Simulation summary

crystal  space group  system  observed  method  computed minimum direct band gap [eV]
wurtzite GaN  P63mc  -  band gap 3.44 eV (hexagonal, 298 K)  GW (G0W0@PBE)  2.616
ZrSe2 (zirconium(IV) selenide)  -  nanosheet, -1.2% uniaxial strain along the shortest lattice vector  -  PBEsol  0.943
CuIn5Se8  P-42m  biaxial ε_∥ = +2%, (001) plane  CuIn5Se8 (P-42m): band gap 1.32 eV (film)  HSEsol  1.000
SiO2 (silicon(IV) oxide)  I41/amd  -  SiO2 (P42/mnm): optical gap 8.75 eV (single crystal, 290 K, optical absorption threshold)  revPBE  6.887
Al2SeS  P-6m2  +1.5% biaxial strain in the (0001) plane  -  HSE06@PBE  2.904
ordered In0.5Ga0.5AlSe3  Cm  biaxial ε_∥ = +1.2%, (001) plane  -  HSE06@PBE  2.070
ordered GaP0.75As0.25  Cm  uniaxially strained by -1.5% along [010]  -  HSE06@PBE  1.937
ordered Ga1.5Al0.5O3  Cm  uniaxially strained by +1.5% along [001]  Ga1.5Al0.5O3 (alloy, monoclinic beta, C2/m): band gap 5.15 eV (film, XPS energy loss onset)  HSE06@PBE  4.274
ordered SrTi0.5Zr0.5O3  P4/mmm  -  -  MS2  2.825
Ge3N4 (trigermanium tetranitride)  I-43d  uniaxially strained by -2.4% along [110]  -  PBEsol  1.940
B2 caesium chloride  -  at p = 1.5 GPa  CsCl (CsCl type, Pm-3m) at ambient pressure: band gap 8.3 eV (mostly low-temperature values)  GW (G0W0@LDA)  7.819
ilmenite cadmium metastannate  -  cell parameters taken from CaSnO3  unstrained CdSnO3 (ilmenite, R-3): band gap 3.07 eV  optB88-vdW  1.180
Ga3AlAs4  Cm  -  Ga0.75Al0.25As (alloy, F-43m): band gap 1.81 eV (film, 300 K, direct, reflectivity)  r²SCAN+D3(BJ)  1.286
GaAl2As3  P3m1  +2.4% equibiaxial strain in (0001), other strain components zero  -  GW (G0W0@PBE)  1.309
Sc5In2N7  C2/m  C2/m order with 33% unlike pairs  -  PW91  0.980
In4BP5  Cm  -  -  HSE06@PBE  1.312
TiSi3O8  C2/m  on the lattice of GeSi3O8  -  vdW-DF-C09  1.695
ordered MgSn0.5Ge0.5O3  R3  cell parameters taken from Mg2TiGeO6  -  GW (G0W0@PBEsol)  5.548
HfSnS4  P-3m1  -  -  LDA  1.445
ScIn3O6  R3  uniaxially strained by +2% along [11-20]  -  LDA  2.325
Sr2TiPbO6  P4/mmm  -  -  PBEsol  1.671
ordered Hf0.25Zr0.75O2  P-42m  biaxial ε_∥ = +1%, (001) plane  -  LDA  3.951
ScPb2NbO6  Amm2  -  ScPb2NbO6 (alloy, Pm-3m): band gap 3.2 eV (optical absorption edge)  r²SCAN  3.187
Cd4Zn2S5Te  P3m1  -  -  HSE03  0.956